## orthorhombic Ti₃Ir (space group Cmcm, No. 63)
PBEsol results
calculated band-gap energy: 0.00 eV
measured: Ti3Ir (A15, Pm-3n): band gap = 0 eV (a metal, no gap)

## NaFeI4 (space group I-4)
HSE06 results
calculated band-gap energy: 2.64 eV

## tetragonal Y₂O₂Te (space group I4/mmm, No. 139), (110) biaxial strain, ε = -0.8%
r2SCAN results
calculated band-gap energy: 1.44 eV

## hexagonal KCaSb (space group P6₃/mmc, No. 194)
mBEEF results
calculated band-gap energy: 0.99 eV

## monoclinic AgAl₃ (space group P2/c, No. 13)
HISS results
calculated band-gap energy: 0.00 eV

## AlB5N6 (space group P3m1), +2.25% biaxial strain in the (0001) plane
HSE06 results
calculated band-gap energy: 5.28 eV

## orthorhombic RuPtAl₂ (space group Pmmm, No. 47)
optB88-vdW results
calculated band-gap energy: 0.00 eV

## cubic TaRhSn (space group F4̄3m, No. 216)
GW (G0W0@HSE06) results
calculated band-gap energy: 1.36 eV

## monoclinic SbTe₅ (space group P2/m, No. 10)
HSE06 results
calculated band-gap energy: 0.00 eV

## cubic Ba₂ZrTiO₆ (space group Fm3̄m, No. 225), +1.5% [111] uniaxial strain
optB88-vdW results
calculated band-gap energy: 2.19 eV
measured: unstrained Ba2ZrTiO6 (alloy, Pm-3m): band gap = 3.3 eV (diffuse reflectance)

## RbIrSe2 (space group R-3m)
DD-r²SCANH results
calculated band-gap energy: 1.80 eV

## rhombohedral MgPb₂ZnTe₄ (space group R3m, No. 160)
PBE0 results
calculated band-gap energy: 1.74 eV

## orthorhombic SrCaFe₄Ge₄ (space group Cmmm, No. 65)
PBEsol+DMFT results
calculated band-gap energy: 0.00 eV

## CuGe2Sb2As (space group Cm)
r²SCAN+SOC results
calculated band-gap energy: 0.00 eV

## orthorhombic TiNbRu₃Ga (space group Amm2, No. 38), +1.5% [001] uniaxial strain
PBEsol results
calculated band-gap energy: 0.00 eV

## Mg2Au2AlGa (space group P-4m2)
HSE06 results
calculated band-gap energy: 0.00 eV

## trigonal SnSi₅ (space group P3m1, No. 156), (0001) biaxial strain, ε = +1.5%
LDA results
calculated band-gap energy: 0.21 eV

## monoclinic CdZn₂Te₃ (space group Cc, No. 9), (001) biaxial strain, ε = +0.75%
DD-RSH-CAM results
calculated band-gap energy: 2.17 eV

## CO2 (space group Pna21)
PBEsol results
calculated band-gap energy: 7.37 eV

## monoclinic K₂NaGaI₄ (space group P2/m, No. 10)
HSE06 results
calculated band-gap energy: 3.86 eV

## TiMoCu (space group P4/nmm), -1.5% biaxial strain in the (100) plane
r2SCAN results
calculated band-gap energy: 0.00 eV

## orthorhombic Ag₂HgSnS₂Se₂ (space group Fmm2, No. 42)
MS2 results
calculated band-gap energy: 0.00 eV

## hexagonal ordered Ta₀.₂Nb₀.₈N (space group P6̄m2, No. 187)
HISS results
calculated band-gap energy: 0.00 eV

## Cs2Na2OIBr (space group I4mm)
HSE06 results
calculated band-gap energy: 2.79 eV

## tetragonal LaAg₄ (space group I4/mmm, No. 139)
HSEsol results
calculated band-gap energy: 0.00 eV

## Ca2PF (space group Pmmn), +3% biaxial strain in the (001) plane, other dimensions held
LDA (VWN) results
calculated band-gap energy: 1.10 eV

## tetragonal NbF₄ (space group I4/mmm, No. 139), +2% [100] uniaxial strain
vdW-DF2 results
calculated band-gap energy: 0.00 eV

## rhombohedral OsAlCl₆ (space group R3̄m, No. 166)
HSE12 results
remark: not the ground state
calculated band-gap energy: 1.41 eV

## rhombohedral Hf₂Nb₅ (space group R3̄m, No. 166)
r²SCAN+rVV10 results
calculated band-gap energy: 0.00 eV

## SrCu2O2 (space group I41/amd), +2% uniaxial strain along [001]
HSE06 results
calculated band-gap energy: 3.16 eV
measured: SrCu2O2 (I41/amd): band gap = 3.2 eV (p-type)

## Cu2ZnSnS4 (space group I-42m)
HSE06 results
calculated band-gap energy: 1.26 eV

## Zn2Cd2SeTe3 (space group C2), on the lattice of Zn2Cd2STe3
HSE06 results
calculated band-gap energy: 1.82 eV